DFT results

Within HSE06+D3, rutile titanium dioxide (No. 136) is found to have a single-crystal elastic constant C33 of 555 GPa, a single-crystal elastic constant C44 of 136 GPa and a single-crystal elastic constant C66 of 259 GPa. In experiments on it, the C33 is 480 GPa, the C44 is 124 GPa and the C66 is 188.6 GPa (rutile, single crystal). Within revPBE+D3, NaCl-type terbium nitride is found to have a single-crystal elastic constant C33 of 358 GPa, a single-crystal elastic constant C44 of 118 GPa and a single-crystal elastic constant C66 of 118 GPa. cubic SrF2 (Fm-3m) was studied in r²SCAN, where its single-crystal elastic constant C33 equals 129 GPa, its single-crystal elastic constant C44 equals 33.9 GPa and its single-crystal elastic constant C66 equals 33.9 GPa. Experiment gives it a C44 of 31.7 GPa (single crystal). Within BEEF-vdW, rock-salt hafnium carbide is found to have a single-crystal elastic constant C33 of 517 GPa, a single-crystal elastic constant C44 of 170 GPa and a single-crystal elastic constant C66 of 170 GPa. Measurements on it find a C44 of 180 GPa (B1 NaCl, 298 K). Within RPBE, perovskite potassium zinc fluoride (No. 221) is found to have a single-crystal elastic constant C33 of 94.6 GPa, a single-crystal elastic constant C44 of 30.8 GPa and a single-crystal elastic constant C66 of 30.8 GPa. Measurements on KZnF3 (Pm-3m) find a C44 of 38.1 GPa. Within revPBE+D3, chalcopyrite CuInSe2 (I-42d) is found to have a single-crystal elastic constant C33 of 77.8 GPa, a single-crystal elastic constant C44 of 29.6 GPa and a single-crystal elastic constant C66 of 29.4 GPa. Within PBE+U, scheelite-type PWO is found to have a single-crystal elastic constant C33 of 85.4 GPa, a single-crystal elastic constant C44 of 21.6 GPa and a single-crystal elastic constant C66 of 33.8 GPa. ulexite (NaCaB5O6(OH)6·5H2O) was studied in rev-vdW-DF2, where its single-crystal elastic constant C33 equals 67.7 GPa, its single-crystal elastic constant C44 equals 19.4 GPa and its single-crystal elastic constant C66 equals 14.2 GPa. Within r2SCANh, rhombohedral bismuth telluride is found to have a single-crystal elastic constant C33 of 17.6 GPa, a single-crystal elastic constant C44 of 7.9 GPa and a single-crystal elastic constant C66 of 23.6 GPa. As measured, it has a C33 of 47.68 GPa (single crystal, 300 K), a C44 of 25 GPa (Brillouin scattering near the c axis) and a C66 of 23.35 GPa (single crystal, 300 K, sound velocity). Within PBE, hedenbergite (FeCaSi2O6) is found to have a single-crystal elastic constant C33 of 226 GPa, a single-crystal elastic constant C44 of 48.8 GPa and a single-crystal elastic constant C66 of 54.5 GPa. alpha-WB (I41/amd) was studied in r2SCAN+D4, where its single-crystal elastic constant C33 equals 632 GPa, its single-crystal elastic constant C44 equals 248 GPa and its single-crystal elastic constant C66 equals 277 GPa. ilmenite-type magnesium metasilicate was studied in RPBE, where its single-crystal elastic constant C33 equals 316 GPa, its single-crystal elastic constant C44 equals 83.6 GPa and its single-crystal elastic constant C66 equals 133 GPa. In experiments on it, the C33 is 382 GPa (ilmenite structure, 298 K), the C44 is 106 GPa (ilmenite structure, 298 K) and the C66 is 152 GPa (ilmenite, single crystal). Within r²SCAN, YAB (YAl3(BO3)4) (R32) is found to have a single-crystal elastic constant C33 of 275 GPa, a single-crystal elastic constant C44 of 75.4 GPa and a single-crystal elastic constant C66 of 103 GPa. In experiments on it, the C33 is 270.9 GPa (295 K, ultrasonic pulse-echo) and the C44 is 74.9 GPa (295 K, ultrasonic pulse-echo). germanium (Ge) was studied in rev-vdW-DF2, where its single-crystal elastic constant C33 equals 106 GPa, its single-crystal elastic constant C44 equals 56.9 GPa and its single-crystal elastic constant C66 equals 56.9 GPa. Experimentally, Ge (Fd-3m) has a C44 of 67.1 GPa (at room temperature, by ultrasonic waves, on a single crystal). rhombohedral boron carbide was studied in PBEsol, where its single-crystal elastic constant C33 equals 525 GPa, its single-crystal elastic constant C44 equals 139 GPa and its single-crystal elastic constant C66 equals 189 GPa. Bi2Ga4O9 (Pbam) was studied in LDA, where its single-crystal elastic constant C33 equals 220 GPa, its single-crystal elastic constant C44 equals 65.9 GPa and its single-crystal elastic constant C66 equals 76.6 GPa. Within vdW-DF3-opt2, wurtzite copper hydride is found to have a single-crystal elastic constant C33 of 154 GPa, a single-crystal elastic constant C44 of 33.3 GPa and a single-crystal elastic constant C66 of 32.4 GPa. Within rVV10, rock-salt lanthanum monotelluride (No. 225) is found to have a single-crystal elastic constant C33 of 139 GPa, a single-crystal elastic constant C44 of 7.9 GPa and a single-crystal elastic constant C66 of 7.9 GPa. Within PBEsol, lead germanate (Pb5Ge3O11) (No. 143) is found to have a single-crystal elastic constant C33 of 82.8 GPa, a single-crystal elastic constant C44 of 18.6 GPa and a single-crystal elastic constant C66 of 19.6 GPa. As measured, it has a C33 of 94.2 GPa (298 K, ultrasonic), a C44 of 22.4 GPa (298 K, ultrasonic pulse superposition) and a C66 of 21.1 GPa (298 K, ultrasonic). antifluorite lithium oxide was studied in optB86b-vdW, where its single-crystal elastic constant C33 equals 206 GPa, its single-crystal elastic constant C44 equals 59.9 GPa and its single-crystal elastic constant C66 equals 59.9 GPa. As measured, Li2O (Fm-3m) has a C44 of 59 GPa (300 K, inelastic neutron scattering). Within optB86b-vdW, PrFe4P12 (Im-3) is found to have a single-crystal elastic constant C33 of 333 GPa, a single-crystal elastic constant C44 of 115 GPa and a single-crystal elastic constant C66 of 115 GPa. Within rVV10, AlTi2N MAX phase is found to have a single-crystal elastic constant C33 of 290 GPa, a single-crystal elastic constant C44 of 127 GPa and a single-crystal elastic constant C66 of 120 GPa. Within vdW-DF2, dolomite calcium magnesium carbonate is found to have a single-crystal elastic constant C33 of 111 GPa, a single-crystal elastic constant C44 of 39.7 GPa and a single-crystal elastic constant C66 of 65.6 GPa. When it is measured, the C33 is 113 GPa (dolomite, 298 K) and the C44 is 40.5 GPa (Brillouin scattering). rock-salt strontium telluride (No. 225) was studied in r2SCAN+rVV10, where its single-crystal elastic constant C33 equals 89.0 GPa, its single-crystal elastic constant C44 equals 16.3 GPa and its single-crystal elastic constant C66 equals 16.3 GPa.